First-principles data

Co3PtSi4 (R3); DFT (PBEsol) (remark: without LO-TO splitting); highest zone-center phonon frequency 404 cm⁻¹
AgCd2InS4 (I-42m), -3% biaxial strain in the (001) plane; DFT-LDA (remark: without LO-TO splitting); highest zone-center phonon frequency 326 cm⁻¹
dhcp Pd (P63/mmc); DFT (PBEsol) (remark: without LO-TO splitting); highest zone-center phonon frequency 231 cm⁻¹
monoclinic HgLi2GeS2Te2 (C2); DFT (PBEsol) (remark: without LO-TO splitting); highest zone-center phonon frequency 405 cm⁻¹
monoclinic Pb4AsSbBr2 (P2/m); DFT (PBEsol) (remark: without LO-TO splitting); highest zone-center phonon frequency 145 cm⁻¹
SrNiBr6 (R-3m); hybrid DFT (HSE06) (remark: doubtful: it relaxed to a cell whose proportions differ from the given one's by over 8%; without LO-TO splitting); highest zone-center phonon frequency 286 cm⁻¹
RuCu4 (I4/mmm); DFT (PBEsol) (remark: without LO-TO splitting); highest zone-center phonon frequency 250 cm⁻¹
cubic AgCo7 (Fm-3m); MACE-MPA-0 (machine-learned potential) (remark: without LO-TO splitting); highest zone-center phonon frequency 275 cm⁻¹
orthorhombic HgCdSeTe (I212121); DFT (r2SCAN) (remark: without LO-TO splitting); highest zone-center phonon frequency 174 cm⁻¹
cubic Mg4TeSe3 (Pm-3m); HISS (remark: without LO-TO splitting); highest zone-center phonon frequency 272 cm⁻¹
monoclinic Al2GaCd2 (P2/m); PET-OMat-S (machine-learned potential) (remark: without LO-TO splitting); highest zone-center phonon frequency 223 cm⁻¹
monoclinic ZrMg2O4 (C2/m); DFT (PBEsol) (remark: without LO-TO splitting); highest zone-center phonon frequency 709 cm⁻¹
chalcopyrite-type ZnGeP2, under biaxial strain of +0.5% in the (110) plane; HSEsol+SOC (remark: without LO-TO splitting); highest zone-center phonon frequency 407 cm⁻¹ [lab value: unstrained ZnGeP2 (I-42d): highest zone-centre phonon 399 cm⁻¹ (optical phonon spectroscopy)]
tetragonal AlW2 (I4/mmm); DFT-LDA (remark: without LO-TO splitting); highest zone-center phonon frequency 351 cm⁻¹
hexagonal Nb2MgB6 (P6/mmm); hybrid DFT (HSE06) (remark: without LO-TO splitting); highest zone-center phonon frequency 895 cm⁻¹
trigonal NbTi5C3 (P31m); DFT (r2SCAN) (remark: without LO-TO splitting); highest zone-center phonon frequency 652 cm⁻¹
double perovskite BiInCs2Cl6; DFT (r2SCAN) (remark: without LO-TO splitting); highest zone-center phonon frequency 246 cm⁻¹
monoclinic KHBr2 (C2/c); DFT (r2SCAN) (remark: without LO-TO splitting); highest zone-center phonon frequency 979 cm⁻¹
rhombohedral Al2Ga3N2As3 (R3m); SevenNet-l3i5 (machine-learned potential) (remark: without LO-TO splitting); highest zone-center phonon frequency 586 cm⁻¹
tetragonal CaCo2SiSn (I4mm); hybrid DFT (HSE06) (remark: without LO-TO splitting); highest zone-center phonon frequency 407 cm⁻¹
monoclinic Ga3AlSbAs3 (Pm); DFT (r2SCAN) (remark: without LO-TO splitting); highest zone-center phonon frequency 339 cm⁻¹
tetragonal ScBaSiF (P4/nmm), under biaxial strain of -0.75% in the (100) plane; hybrid DFT (HSE06) (remark: without LO-TO splitting); highest zone-center phonon frequency 322 cm⁻¹
Ti5Te (Cmmm), at 12 GPa; PET-OMAD-S (machine-learned potential) (remark: without LO-TO splitting); highest zone-center phonon frequency 303 cm⁻¹
orthorhombic HfO2 (Pca21), under biaxial strain of -2% in the (100) plane; DFT (r2SCAN) (remark: without LO-TO splitting); highest zone-center phonon frequency 764 cm⁻¹ [lab value: unstrained HfO2 (P21/c): highest zone-centre phonon 773 cm⁻¹ (Raman scattering)]